Comparing methods with experiment: C11

Bi4Ge3O12 (I-43d). Calculations give 90 GPa with BLYP, 125 GPa with SCAN, 100 GPa with PBE, 133 GPa with LDA, 104 GPa with vdW-DF2, 117 GPa with PBEsol, 78.8 GPa with RPBE and 117 GPa with revPBE+D3. Experiment gives 115.8 GPa (single crystal, 298 K).

UAl2 (Fd-3m). Calculations give 177 GPa with r²SCAN. In the lab it is 170.4 GPa (cubic, single crystal, 298 K, ultrasonic pulse-echo) and 170 GPa.

Ca3Ga3TaSi2O14 (P321). Calculations give 152 GPa with vdW-DF-cx, 160 GPa with r²SCAN, 168 GPa with r2SCAN0, 157 GPa with HSE06, 150 GPa with PBEsol, 157 GPa with LAK, 157 GPa with PBE0 and 163 GPa with LDA. Experiment gives 152 GPa (langasite type, single crystal, 298 K, resonance-antiresonance), 159.8 GPa (4.2 K, ultrasonic pulse-echo) and 156.3 GPa (impedance and pulse-echo).

ThO2 (Fm-3m). Calculations give 371 GPa with PBEsol, 384 GPa with PBE0, 360 GPa with vdW-DF3-opt2, 372 GPa with r²SCAN, 381 GPa with r2SCANh, 375 GPa with MS2, 384 GPa with HSE06 and 386 GPa with LDA. Measurements give 367 GPa (cubic, single crystal, 298 K).